First-principles data

SrCeGd11Cu3O24 (space group No. 1) by HSE06 → calculated minimum direct band gap 2.45 eV, density 7.56 g/cm3, decomposition energy (negative if stable) 64 meV atom⁻¹
CsSm2AgSe4 (space group No. 63) by r2SCAN (remark: 4f levels left out) → calculated minimum direct band gap 1.64 eV, calculated E_g (with SOC) 1.45 eV
CaLaGaSiN4 (space group No. 82) by HSE06 → calculated minimum direct band gap 4.23 eV, calculated E_g (with SOC) 4.10 eV, density 5.27 g/cm3, decomposition energy (negative if stable) 87 meV atom⁻¹
BeSiAs2 (space group No. 29) by HSE06 → calculated minimum direct band gap 1.71 eV, calculated E_g (with SOC) 1.55 eV, density 4.12 g/cm3, decomposition energy (negative if stable) 5 meV atom⁻¹
pyrochlore La2Hf2O7 (space group Fd-3m) by HSE06 → calculated minimum direct band gap 5.96 eV, calculated E_g (with SOC) 5.87 eV, density 7.95 g/cm3, decomposition energy (negative if stable) -66 meV atom⁻¹; vs expt.: density 7.84 g/cm³ (pyrochlore); La2Hf2O7 (pyrochlore, Fd-3m): optical gap 5.55 eV (film, indirect, annealed at 950 C, transmittance Tauc plot)
barium hexafluoroiridate(IV) (space group No. 148) by HSE06 → calculated minimum direct band gap 2.24 eV
Zn4PS2Br (space group No. 82) by HSE06 → calculated minimum direct band gap 2.91 eV, calculated E_g (with SOC) 2.88 eV, density 4.17 g/cm3, decomposition energy (negative if stable) 17 meV atom⁻¹
MgPdO3 (space group No. 148) by r²SCAN+rVV10 → calculated minimum direct band gap 2.13 eV
CsIr(SO4)2 (space group No. 148) by HSE06 → calculated minimum direct band gap 4.38 eV, calculated E_g (with SOC) 4.29 eV, density 4.69 g/cm3, decomposition energy (negative if stable) -29 meV atom⁻¹
ScAl4N5 (space group No. 160) by HSE06 → calculated minimum direct band gap 2.81 eV; vs expt.: Al0.8Sc0.2N (alloy, P63mc): band gap 5.0 eV (film, absorption edge from spectroscopic ellipsometry)
Sr3Mg5Se8 (space group No. 166) by r²SCAN+rVV10 → calculated minimum direct band gap 2.93 eV
SrTi2O5 (space group Cmcm) by HSE06 → calculated minimum direct band gap 4.73 eV
monostrontium ruthenate (space group No. 187) by r2SCAN → calculated minimum direct band gap 0.42 eV
Pb3SnO8 (space group Immm) by HSE06 → calculated minimum direct band gap 0.58 eV
Th7Zr3O20 (space group No. 2) by HSE06 → calculated minimum direct band gap 5.88 eV
Hg2ZnO3 (space group Cmc21) by HSE06 → calculated minimum direct band gap 0.05 eV